According to DFT (PBE), In6PtGe2O9 (space group Fm-3m, #225) has a lattice parameter a of 10.24 angstrom. In the lab, In6PtGe2O9 (Fm-3m) shows a = 10.06 Å (single crystal, diffraction). According to MS2, RuAl2 (space group Fddd, #70) has a computed maximum bandgap in the neighbourhood of the Fermi energy of 0.213 eV and a computed energy gap between occupied and unoccupied states of 0.213 eV. In experiments on it, the band gap is 0.3 eV (polycrystal, 95% dense, Arrhenius fit of resistivity above 500 K). According to DFT (PBEsol), Hf4Si4P2ICl (space group I4mm, #107) has a density of states N(E) averaged over approximately EF ± 0.4 eV of 0.239 states/eV per atom and a ΔH_mix relative to Hf2Si2PI (P4mm) and Hf2Si2PCl (P4mm) of 25.34 meV/atom. According to DFT-LDA, a neutral aluminum vacancy (next to 4 As) in Al4PAs3 (space group Pmm2, #25) (biaxially strained by -2.4% in the (001) plane, cell of 32 atoms) has a computed maximum bandgap in the neighbourhood of the Fermi energy of 0.660 eV and a computed energy gap between occupied and unoccupied states of 0.000 eV. At the r2SCAN meta-GGA level, a neutral phosphorus vacancy (site 2 of 2) in Al4P3As (space group P-4m2, #115) (biaxially strained by +1.5% in the (001) plane, cell of 32 atoms) shows a maximum local spin moment of 0.062 μB. According to DFT (PBEsol), a (100)-oriented γ-CuTi-type ZrAg surface (slab thickness = 8.6 Å) has a workfunction of 3.53 eV. According to PET-OMat-S (machine-learned potential), substitutional boron on the nitrogen site (next to 6 Ti) in Ti3CrN4 (space group P4/mmm, #123) (1/16 substitution) has a substitution energy E_sub of 2.61 eV. According to DFT (PBEsol), substitutional mercury on the cadmium site in Li2CdPb (space group Fm-3m, #225) (1/8 substitution) (remark: doubtful) has a density of states N(E) averaged over approximately EF ± 0.4 eV of 0.270 states/eV per atom. According to r2SCAN meta-GGA, a sheet of Bi2Br3Cl3 (remark: doubtful: the cell and its end members may not have kept one structure) has a mixing enthalpy ΔH_mix with respect to BiBr3 and BiCl3 in the same 2D structure of 0.839 meV/atom. At the DFT-LDA level, a sheet of InS (space group P63/mmc) (2 layers) shows an E_vac − E_CBM of 4.97 eV. At the revPBE level, a (100)-oriented matlockite-type SrFBr surface (slab thickness = 10.5 Å) (remark: doubtful: it includes the strain energy of another functional's geometry) shows a specific surface energy of 0.27 J m-2. According to DFT (PBEsol), a (101)-oriented BaCu2As2 surface (space group I4/mmm, #139) (slab thickness = 3.9 Å) has a workfunction of 4.55 eV.